Na2SnGeI6 (R3, rhombohedral) by PET-MAD-S 1.6 (machine-learned potential) (remark: without LO-TO splitting) => maximum zone-center phonon frequency (no LO-TO splitting) 161 cm⁻¹
MgAs2 (I4122, tetragonal), +3.6% [110]/[001] shear strain by DFT-r2SCAN (remark: without LO-TO splitting) => maximum zone-center phonon frequency (no LO-TO splitting) 294 cm⁻¹
Y2AsTe (R-3m, rhombohedral) by DFT-PBEsol (remark: without LO-TO splitting) => maximum zone-center phonon frequency (no LO-TO splitting) 214 cm⁻¹
SnIn4Te7 (P-3m1, trigonal), with the lattice vectors of SnSb4Te7 by rVV10 (remark: without LO-TO splitting) => maximum zone-center phonon frequency (no LO-TO splitting) 136 cm⁻¹
KScHf2O6 (Imm2, orthorhombic) by DFT-PBEsol (remark: without LO-TO splitting) => maximum zone-center phonon frequency (no LO-TO splitting) 802 cm⁻¹
Pb4HgZnTe6 (P3m1, trigonal) by DFT-HSE06 (remark: without LO-TO splitting) => maximum zone-center phonon frequency (no LO-TO splitting) 162 cm⁻¹
zinc blende cobalt mononitride by DFT-PBEsol (remark: without LO-TO splitting) => maximum zone-center phonon frequency (no LO-TO splitting) 644 cm⁻¹
BaCu2S2 (P-3m1) by DFT-r2SCAN (remark: without LO-TO splitting) => maximum zone-center phonon frequency (no LO-TO splitting) 304 cm⁻¹
Na2Mg2PBi (P4mm, tetragonal) by DFT-PBEsol (remark: without LO-TO splitting) => maximum zone-center phonon frequency (no LO-TO splitting) 306 cm⁻¹
15R-zinc sulphide, +3.6% axial strain along [11-20] at fixed cross-section by DFT-PBEsol (remark: without LO-TO splitting) => maximum zone-center phonon frequency (no LO-TO splitting) 326 cm⁻¹; vs experiment: unstrained ZnS (F-43m): highest zone-centre phonon 276.9 cm⁻¹ (inelastic neutron scattering at room temperature)
BaSrMgB2S6 (Cm, monoclinic), (100)-plane biaxial strain: +1% by DFT-r2SCAN (remark: without LO-TO splitting) => maximum zone-center phonon frequency (no LO-TO splitting) 855 cm⁻¹
Sr2K2NiO2Se2 (I4/mmm, tetragonal) by MACE-MPA-0 (machine-learned potential) (remark: without LO-TO splitting) => maximum zone-center phonon frequency (no LO-TO splitting) 361 cm⁻¹
Hf2InS (R3m, rhombohedral) by PET-MAD-S 1.6 (machine-learned potential) (remark: without LO-TO splitting) => maximum zone-center phonon frequency (no LO-TO splitting) 360 cm⁻¹
Ba3As2Bi (P-62m) by DFT-r2SCAN (remark: without LO-TO splitting) => maximum zone-center phonon frequency (no LO-TO splitting) 191 cm⁻¹
luzonite (Cu3AsS4), uniaxial strain ∥ [100]: +1% by DFT-PBEsol (remark: without LO-TO splitting) => maximum zone-center phonon frequency (no LO-TO splitting) 327 cm⁻¹
In5Ga2N5As2 (R3m, rhombohedral), pressure: 3 GPa by DFT-r2SCAN (remark: without LO-TO splitting) => maximum zone-center phonon frequency (no LO-TO splitting) 630 cm⁻¹